Calculated properties

Compound & Symmetry & System & Theory & Remark & Calculated bandgap [eV] & lab value \\
\hline
scheelite-type scandium vanadate & - & - & hybrid DFT (HSE06) & - & 4.12 & ScVO4 (I41/amd): optical gap = 3.49 eV (77 K, lowest band of the luminescence excitation spectrum) \\
Co1 Fe1 Rh1 Si1 & F$\bar{4}$3m & -2% uniaxial strain along [001] & DFT (PBEsol) & - & 0.00 & - \\
Sr2Ca4TeSe5 & C2 & +2.25% shear strain between [100] and [010] & hybrid DFT (HSE06) & - & 2.80 & - \\
Ge1 Si1 & Imm2 & at 2 GPa & hybrid DFT (HSE06) & - & 0.56 & Si0.5Ge0.5 (alloy, amorphous): optical gap = 1.43 eV (film, hydrogenated a-Si,Ge:H, about 50 at.% Ge, magnetron sputtered, Tauc plot) \\
Nb1 P2 Zr1 & R3m & - & DFT (PBEsol) & - & 0.00 & - \\
Ca1 Cd2 Cs2 Te4 & C2/m & - & evGW0@PBEsol & - & 2.49 & - \\
RbK3Zn2As2H2 & Pm & -2.4% uniaxial strain along [001] & hybrid DFT (HSE06) & - & 2.37 & - \\
Ca1 Ga1 Ge1 H1 & P3m1 & on the lattice of CaAlGeH & PBE0 & - & 1.58 & - \\
Ba4 Bi1 O1 Sb1 & I4mm & - & LAK & - & 0.87 & - \\
Ag4 As1 Ba2 Sb3 Sr2 & Cm & - & hybrid DFT (HSE06) & - & 0.50 & - \\
CdS & P42/mnm & -3.6% uniaxial strain along [110], other dimensions held & DFT (r2SCAN) & - & 1.72 & unstrained CdS (hexagonal (greenockite)): band gap = 2.42 eV (direct) \\
t-hafnia & - & +1.5% uniaxial strain along [001] & DD-RSH-CAM & - & 7.34 & HfO2 (phase not stated): band gap = 6.0 eV (gate oxide) \\
Ti2MoCr & Fm-3m & - & DFT (r2SCAN) & not the ground state & 0.00 & - \\
MoCd4 & Im-3m & on the lattice of MoIn4 & hybrid DFT (HSE06) & - & 0.00 & - \\
H1 K1 O2 Si1 & Cmcm & - & B3PW91 & - & 6.44 & - \\
Al1 Mn2 V1 & Fm$\bar{3}$m & - & r2SCAN+rVV10 & doubtful & 0.00 & - \\
Ba3 Ca1 H4 N4 & I4mm & - & DFT (r2SCAN) & - & 1.96 & - \\
AuSnIn2 & Pm & on the lattice of AuAgIn2 & DFT (r2SCAN) & - & 0.00 & - \\
Na2 Pd1 Se2 & Cmc2$_1$ & - & RS-DDH & - & 1.62 & - \\
orthorhombic perovskite yttrium indium oxide & - & - & HISS & - & 5.19 & YInO3 (P63cm): band gap = 3.8 eV (powder, diffuse reflectance edge) \\
copper(I) nitrate & R$\bar{3}$c & - & evGW0@PBEsol & - & 1.84 & - \\
Al2 C2 Hf1 Sc3 & P3m1 & on the lattice of Sc3HfSn2C2 & hybrid DFT (HSE06) & - & 0.00 & - \\
Ge1 Pb4 Sn3 & Cmm2 & - & DFT (PBEsol) & - & 0.00 & - \\
F2 H1 Tl1 & R$\bar{3}$m & - & DD-r2SCANH & - & 6.83 & - \\
Al2 As1 P1 & P$\bar{4}$m2 & -2% biaxial strain in the (110) plane & DFT (LDA) & - & 1.20 & - \\
ZnTlAlSeS2Te & P1 & - & DFT (r2SCAN) & - & 1.08 & - \\
Al1 In1 N4 Sc2 & C2/m & -2.4% uniaxial strain along [100], other dimensions held & B1WC & - & 2.68 & - \\
Al3 Ir1 Ru4 Ti2 & P4mm & - & r2SCAN+rVV10 & - & 0.00 & - \\
Ba2CaZn & Cmm2 & - & WC & - & 0.00 & - \\
F4 H2 K1 Rb1 & I422 & - & hybrid DFT (HSE06) & - & 8.99 & - \\
Al4 Co1 & R$\bar{3}$m & - & DFT (LDA) & - & 0.00 & - \\
C1 Ge1 Si2 & Fmm2 & -0.8% uniaxial strain along [001] & DFT (PBEsol) & - & 0.00 & - \\